Simulation summary

Calculations on ordered Sr₀.₅Ca₀.₅ZrO₃ in P4/mmm with LAK yield a computed smallest direct gap of 4.373 eV. With GFN1-xTB (tight binding), we obtain for GeSi₅ in P3m1 a shear modulus (Hill average) of 43.97 GPa, a Young's modulus (Hill average) of 112.1 GPa, an elastic constant C11 of 148.6 GPa, an elastic constant C12 of 54.19 GPa, an elastic constant C13 of 46.42 GPa and an elastic constant C33 of 155.9 GPa. Measurements on KTa0.5Nb0.5O3 (alloy) find a band gap of 3.6 eV. Calculations on ordered KTa₀.₅Nb₀.₅O₃ in R3m with HSE06 yield a computed band gap of 3.5 eV. Calculations on Al₂NP in R3m (biaxial ε_∥ = +1%, (0001) plane) with PET-OMat-S+D3(BJ) (machine-learned potential) yield a volume of 15 Å³ per atom. Calculations on MgSnSe₂ in Pmn2₁ with HSE06@PBE (remark: doubtful: the cell's symmetry or starting geometry may have kept it from a lower structure) yield a computed smallest direct gap of 1.426 eV. Calculations on PtS2 in P63mc with PBE+D3(BJ) (remark: doubtful) yield a mean electronic relative permittivity of 15.81. Calculations on MnFe6Pt in P4/mmm with PBEsol (remark: doubtful) yield a volume of 11 Å³ per atom. Calculations on VAl₂ in I4/mmm with r2SCAN (remark: not the ground state) yield a density of states within about 0.2 eV of the Fermi level of 0.666 states/eV per atom, a mean Fermi velocity of 3.391 10⁵ m/s, a spin polarisation near the Fermi level of 23.59 % and a largest spin moment on one atom of 0.757 μB. With r2SCAN+rVV10, we obtain for PtSiCSn in R3m (at 4 GPa) (remark: doubtful: so small a gap may close between the k-points) a computed band gap of 0.1 eV. Calculations on Sc3GaO6 in R3 with PBEsol yield a hole mass (harmonic mean over directions) of 1.305 m_e. With PET-OMAD-S (machine-learned potential), we obtain for zirconium monophosphide (ZrP) in Fm-3m (external pressure of 2.5 GPa) (remark: without LO-TO splitting) a highest zone-center phonon frequency of 341 cm⁻¹. In the lab, NaBiS2 (alloy, Fm-3m) shows a band gap of 1.4 eV (nanostructure, optical absorption). With revPBE, we obtain for NaBiS2 in I41/amd (+2% biaxial strain in the (001) plane) a computed smallest direct gap of 0.981 eV. With LDA, we obtain for ordered Mg₀.₅Zn₁.₅BeSe₃ in P31m a mean electron effective mass of 0.15 electron masses. Calculations on CdCoO₂ in R-3m (biaxial ε_∥ = -2.4%, (11-20) plane) with PBEsol yield a density of states within about 0.2 eV of the Fermi level of 0.885 states/eV per atom, a mean Fermi velocity of 0.902 10⁵ m/s, a spin polarisation near the Fermi level of -97.37 %, a largest spin moment on one atom of 2.450 μB, an energy relative to the unstrained cell of 3.522 meV/atom and a mean in-plane stress, positive in tension of -2.330 GPa. Measurements on ZrO2 (Fm-3m) find a Young's modulus of 200 GPa (cubic, ceramic, 293 K), a C11 of 410 GPa (cubic, single crystal), a C12 of 110 GPa (cubic, single crystal) and a C44 of 60 GPa (cubic, single crystal). Measurements on ZrO2 (monoclinic, P21/c) find a shear modulus of 96.3 GPa (polycrystal, 298 K). With PBE, we obtain for fluorite zirconia a shear modulus (Hill average) of 103.7 GPa, a Young's modulus (Hill average) of 271.5 GPa, an elastic constant C11 of 516.5 GPa, an elastic constant C12 of 96.60 GPa and an elastic constant C44 of 61.98 GPa. Calculations on K2CdF2Cl2 in P4/mmm with r2SCAN+D3(BJ) yield a hole mass (harmonic mean over directions) of 1.158 m_e.